First-principles data

With r²SCAN, we obtain for La3Ag4Zn4 (space group Immm, no. 71) an occupation n_3d per Zn atom of 10 and a centre of gravity of the occupied Zn 3d states with respect to the Fermi energy of -7.42 eV.
Calculations on Cu3Au (space group Pmmn) with r²SCAN yield a shortest Cu–Cu distance of 2.56 angstrom and a minimum Cu–Au interatomic distance of 2.63 angstrom.
Calculations on Ag4Sn2Se5 (space group R-3m, no. 166) with r²SCAN+rVV10 yield an interband part of Im ε(ω) at a photon energy of 0.5 eV of 32, an interband part of Im ε(ω) at a photon energy of 0.75 eV of 22, an interband part of Im ε(ω) at a photon energy of 1 eV of 10, an interband part of Im ε(ω) at a photon energy of 1.25 eV of 5.7, an interband part of Im ε(ω) at a photon energy of 1.5 eV of 5.3 and an interband part of Im ε(ω) at a photon energy of 2 eV of 9.0.
Calculations on Pd2AuSe3 (space group P-3m1, no. 164) with r²SCAN yield a density of states at the Fermi level of 0.27 per eV per atom.
With r²SCAN, we obtain for Na3Tl(TeO3)2 (space group P-3) an O quadrupolar coupling magnitude of 6.44 MHz and a highest pure quadrupole resonance frequency of oxygen of 1.93 MHz.
Calculations on Cd2InPaO6 (space group R3, no. 146) with r²SCAN yield an occupation n_6d per Pa atom of 1.7, a centroid of the occupied Pa 6d PDOS (E_VBM = 0) of -3.18 eV, an occupation n_5f per Pa atom of 1.5, a centroid of the occupied Pa 5f PDOS (E_VBM = 0) of -1.68 eV, an occupation n_2p per O atom of 4.9 and a centroid of the occupied O 2p PDOS (E_VBM = 0) of -1.94 eV.
With r²SCAN+rVV10, we obtain for La3GeI3 (space group I4132) a 11 component of the elastic stiffness tensor in Voigt notation of 86.6 GPa, a 12 component of the elastic stiffness tensor in Voigt notation of 8.8 GPa and a 44 component of the elastic stiffness tensor in Voigt notation of 12.1 GPa.
Calculations on HoTiSi (space group P4/nmm) with r²SCAN yield a ΔEf of -0.7 eV per atom.
Calculations on Cu2FeIrO4 (space group P-3m1, no. 164) with r²SCAN+U yield a B/G ratio of 3.91, a longitudinal wave speed cL of 5.51 km/s, a shear-wave speed cs of 2.41 km/s, a mean sound speed of 2.72 km/s, a θ_Debye of 354 K and a minimal lattice thermal conductivity (k_min) of 1.1 W/(m·K).
Calculations on BaSrZnTe3 (space group Pnma) with r²SCAN+rVV10 yield an occupation n_5p per Te atom of 5.3 and a centroid of the occupied Te 5p PDOS (E_VBM = 0) of -1.65 eV.
With HSE, we obtain for BiSeI (bismuth selenide iodide) (space group P21/m, no. 11) a theoretical band-gap energy of 1.9 eV. As measured, BiSeI (Pnma) has a band gap of 1.29 eV (powder, diffuse reflectance).
With r²SCAN+rVV10, we obtain for CaBi5 (space group Cmmm) a worst-axis ρ0λ of 20.9 ×10⁻¹⁶ Ω m².